Calculations on Sn3Sb2Se6 [P-31m, No. 162] with DFT-r2SCAN yield a lattice constant a of 7.083 Å, a lattice constant c of 7.348 Å, a density of 5.584 g/cm³, a mean distance to the nearest neighbour of 2.933 Å and a mean distance from Sb to its 6 nearest neighbours of 2.903 Å.
Calculations on α-tantalum hemicarbide with DFT-r2SCAN yield a lattice constant a of 3.112 Å, a lattice constant c of 4.941 Å, a density of 14.99 g/cm³, a mean distance to the nearest neighbour of 2.189 Å and a mean distance from Ta to its 3 nearest neighbours of 2.189 Å. As measured, it has a = 3.091 Å (α, hexagonal) and a density of 15 g/cm³.
Calculations on rock-salt strontium oxide (pressure: 8 GPa) with DFT-PBEsol yield a lattice constant a of 5.012 Å, a density of 5.467 g/cm³, a mean distance to the nearest neighbour of 2.506 Å, a shortest distance from Sr to its first shell of neighbours of 2.506 Å, a longest distance from Sr to its first shell of neighbours of 2.506 Å and a change in volume of -6.972 %. In experiments on SrO (cubic, Fm-3m) at ambient pressure, the density is 5.1 g/cm³ (298 K). In experiments on SrO (rocksalt, Fm-3m) at ambient pressure, a = 5.16 Å (298 K).
With rVV10, we obtain for antimony(III) oxyfluoride [P21, No. 4] (remark: doubtful) a lattice constant a of 3.762 Å and a lattice constant b of 4.192 Å.
With DFT-PBEsol, we obtain for ordered PbS0.25Se0.75 [R-3m, No. 166] a lattice constant a of 4.280 Å, a lattice constant c of 41.93 Å, a density of 8.223 g/cm³ and a mean distance to the nearest neighbour of 3.016 Å.
With DFT-r2SCAN, we obtain for W2IrRh [Cmmm, No. 65] a lattice constant a of 5.495 Å, a lattice constant b of 7.809 Å, a lattice constant c of 2.753 Å, a density of 18.64 g/cm³ and a mean distance to the nearest neighbour of 2.747 Å.
Calculations on fluorite-type platinum dialuminide with DFT-r2SCAN yield a lattice constant a of 5.905 Å, a density of 8.036 g/cm³, a mean distance to the nearest neighbour of 2.557 Å, a shortest distance from Pt to its first shell of neighbours of 2.557 Å and a longest distance from Pt to its first shell of neighbours of 2.557 Å. Experimentally, PtAl2 (Fm-3m) has a = 5.91 Å (diffraction) and a density of 7.963 g/cm³ (X-ray).
With DFT-r2SCAN, we obtain for Ti5VNiPd [Pmm2, No. 25] (under biaxial strain of +3% in the (100) plane) a lattice constant a of 4.822 Å, a lattice constant b of 5.110 Å, a lattice constant c of 5.036 Å, a density of 6.095 g/cm³, a mean distance to the nearest neighbour of 2.510 Å and a shortest distance from Ti to its first shell of neighbours of 2.385 Å.